Task: estimate the r2SCAN+rVV10 result for Rb3In10Sb7 [Cc].
Answer: enthalpy of formation -0.32 eV per atom

Task: estimate the r2SCAN+rVV10 result for GaSbSe [P-3m1].
Answer: density 5.29 g/cm³, formation energy ΔEcp relative to the most competing phases 58 meV per atom and cohesive energy Ec 3.24 eV per atom

Q: What does rev-vdW-DF2 give for AgBr2 [P4/nmm]?
A: The enthalpy of formation is -0.12 eV per atom.

Task: estimate the HSE06+D3 result for As2Te [R-3].
Answer: V/N 23.8 Å³/atom

Q: What does r2SCAN+D4 give for HgSb2S4 [C2/m]?
A: The calculated lowest direct bandgap is 1.41 eV.

Q: What does rev-vdW-DF2 give for HgI2Cl [P1]?
A: The V/N is 36.4 Å³/atom.

Task: estimate the AMSET without the carriers' screening of phonons (r2SCAN's bands fitted to HSE06's, with spin-orbit coupling) result for GeAsTe3 [R-3] (temperature: 600, bands: hse06, carriers: holes, doping: 19).
Answer: S (AMSET, p = 10¹⁹ cm⁻³, T = 600 K) 435 uV/K, AMSET power factor S²σ at optimal hole doping at 600 K 13.6 μW/(cm K²), maximum p-type power factor along the best axis at 600 K from AMSET 13.9 μW/(cm K²), thermoelectric power factor (PF) anisotropy ratio, best/worst axis, with hole doping optimized for the best axis (AMSET, T = 600 K) 1.0 and maximum p-type thermoelectric figure of merit at 600 K (assumed κL) 0.61

Task: estimate the DFT-r2SCAN result for SmYbHf2Si8C3N11 [P1].
Answer: bulk modulus K 201 GPa

Measurements on WN (P-6m2) find a bulk modulus of 383 GPa.
Task: estimate the DFT-r2SCAN result for δ-WN [P-6m2].
Answer: bulk modulus K 402 GPa

Q: What does r2SCAN, from the optical spectrum give for MgScZr2N4 [I-4m2]?
A: The free-carrier plasma energy is 4.71 eV.

Task: estimate the DD-RSH-CAM with spin-orbit coupling result for BeGaAsTe [Pmn21].
Answer: calculated DD-RSH-CAM direct–fundamental gap difference Eg,dir − Eg 0.00 eV

Q: What does DFT-r2SCAN give for Na2SnNb3O9 [P3c1]?
A: The rms group velocity of electrons at the Fermi energy is 4.59 10⁵ m/s.

Task: estimate the r2SCAN+DMFT at 600 K with no U on the anions and a fixed double counting, paramagnetic, from the conductivity under 0.5 eV result for Fe2Al2SiTe2 [P21/m].
Answer: plasma energy from the DMFT conductivity integrated up to 0.5 eV 2.43 eV

Q: What does DFT-r2SCAN give for Cu3Au-type MnPt3?
A: The enthalpy of formation is -0.52 eV per atom.

Q: What does DFT-HSE06 give for Zn4SeS3 [R3m]?
A: The HSE06 BTE lattice thermal conductivity κL in the best-conducting direction at 300 K is 19.02 W m⁻¹ K⁻¹.

Q: What does DFT-r2SCAN give for NaAgAl3Si [P4/nmm] (spin-orbit: if heavy)?
A: The phonon contribution to the resistivity at T = 300 K along the best-conducting axis is 14.00 micro-ohm cm, the resistivity anisotropy ρ_max/ρ_min is 26.19, the r2SCAN Ziman electron-phonon resistivity at 77 K, SOC-corrected where applicable is 2.75 micro-ohm cm, the d ln ρe-ph/dT at T = 300 K (r2SCAN, SOC-corrected where applicable) is 0.382 % per K, the r2SCAN Drude scattering time τ of electrons at 300 K, including any SOC correction is 16.0 fs and the unscreened free-carrier plasma energy (r2SCAN meta-GGA, any SOC correction included) is 3.86 eV.

Task: estimate the r2SCAN+U result for the (10-14) face of Fe3RhO6 [R3] (remark: may be polar).
Answer: surface formation energy 1.71 J m-2

Task: estimate the DFT-r2SCAN result for LaPtAl3 [I4mm].
Answer: enthalpy of formation -0.92 eV per atom

Q: What does DFT-r2SCAN give for Zr3ON [R-3]?
A: The calculated Eg is 0.00 eV.

Q: What does a fit to the RPA's screening (on r2SCAN's bands) give for perovskite NaMgH3?
A: The inverse screening length is 1.15 Å⁻¹.

As measured, GaAs (cubic, F-43m) has a band gap of 1.42 eV (direct).
Task: estimate the r2SCAN+rVV10 result for GaAs [Pnnm].
Answer: calculated lowest direct bandgap 1.10 eV

Q: What does DFT-HSE06 give for B2PS [P-3m1]?
A: The calculated Eg is 1.66 eV.

Q: What does DFT-r2SCAN give for Sc2CN [R-3m]?
A: The modulus of rigidity (G) is 102 GPa and the elastic modulus (E) is 258 GPa.

Q: What does DFT-r2SCAN give for perovskite SrOsO3 [Pnma]?
A: The V/N is 12.3 Å³/atom.

Q: What does Boltzmann equation in r2SCAN+rVV10 give for Tl2InGaTe4 [I-42m] (temperature: 300)?
A: The average lattice thermal conductivity at 300 K from the Boltzmann transport equation with r2SCAN is 0.48 W m⁻¹ K⁻¹, the lowest principal lattice thermal conductivity at 300 K from the phonon Boltzmann equation with r2SCAN force constants is 0.30 W m⁻¹ K⁻¹, the r2SCAN Boltzmann-transport lattice thermal conductivity anisotropy (highest/lowest direction) at 300 K is 2.90, the ⟨Γ/ω⟩ (phonon BTE, r2SCAN, 300 K) is 6.09 % and the relative coherence contribution to the lattice thermal conductivity at 300 K (BTE, r2SCAN) is 15.01 %.

Q: What does DFT-r2SCAN give for TiNb2C3 [I4/mmm]?
A: The modulus of rigidity (G) is 213 GPa and the elastic modulus (E) is 516 GPa.

Task: estimate the r2SCAN+rVV10 result for ZrBeAl [P-6m2].
Answer: bulk modulus K 121 GPa

Task: estimate the r2SCAN+rVV10, for the best-conducting or the mean polarisation result for SrCuAsF [P4/nmm].
Answer: lowest plasmon energy (best-conducting or mean polarization) 1.74 eV

Task: estimate the r2SCAN, for the best-conducting or the mean polarisation result for Pt2CuAl6 [P-3m1] (remark: above a zero of ε1 at 2.75 eV that is too damped to count).
Answer: lowest plasmon energy (best-conducting or mean polarization) 17.00 eV

Task: estimate the DFT-r2SCAN result for KMgPO4·H2O [Pc].
Answer: bulk modulus K 53 GPa

Q: What does DFT-r2SCAN give for CaLa4O6 [C2/m]?
A: The V/N is 16.8 Å³/atom.

Task: estimate the DFT-PBEsol result for Ti3Ni20P6 [Fm-3m].
Answer: calculated Eg 0.00 eV